First-principles data

At the r²SCAN level, L10 PdCo shows a volume per atom of 13.1 A^3/atom.

At the SG4 level, Cd2Sn2AsP2Sb (C2) shows a volume per atom of 27.8 A^3/atom.

According to PET-OMat-S (machine-learned potential), Ti6CN5 (P-6m2, #187) has a volume per atom of 10.0 A^3/atom.

According to GGA-PBEsol, Ag2SiTe3 (P21/c, #14) has a volume per atom of 27.9 A^3/atom.

At the r²SCAN level, L12-ordered PtFe3 ((111)-plane biaxial strain: -3%) shows a volume per atom of 12.8 A^3/atom. Measurements on unstrained PtFe3 (Pm-3m) find a volume of 12.97 Å³/atom (diffraction).

According to r²SCAN, wolframite-type TaScO4 (P2/c, #13) (uniaxial strain ∥ [100]: -1%) has a volume per atom of 11.6 A^3/atom.

At the GGA-PBEsol level, zirconium ruthenium vanadium nitride (Zr2RuVN4) (P3m1, #156) shows a volume per atom of 10.5 A^3/atom.

According to optPBE-vdW, MoLuO4Cl (P-1, #2) ((001)-plane biaxial strain: +2%) has a volume per atom of 17.6 A^3/atom.

At the HSE level, calcium rhodium arsenide (Ca2Rh3As) (R-3m, #166) ((0001)-plane biaxial strain: +1%) shows a volume per atom of 17.6 A^3/atom.

At the rev-vdW-DF2 level, PtPdS4Cl4 (P-1, #2) shows a volume per atom of 20.8 A^3/atom.

At the GGA-PBEsol level, Ba2SrNa (Pmmm) shows a volume per atom of 51.9 A^3/atom.

According to GGA-PBEsol, calcium palladium gallium silicide (CaPdGa2Si) (Imm2, #44) has a volume per atom of 17.9 A^3/atom.

According to HSE, Y2Au2Ga intermetallic (Cmmm, #65) has a volume per atom of 22.3 A^3/atom.

According to GGA-PBEsol, calcium zinc fluoride (CaZnF5) (C2/c, #15) has a volume per atom of 14.2 A^3/atom.

According to r²SCAN, europium palladium copper phosphide (Eu2PdCuP2) (P-6m2, #187) has a volume per atom of 20.1 A^3/atom.

At the r²SCAN level, yttrium lead niobium oxide (YPb2NbO6) (C2/m, #12) shows a volume per atom of 14.4 A^3/atom.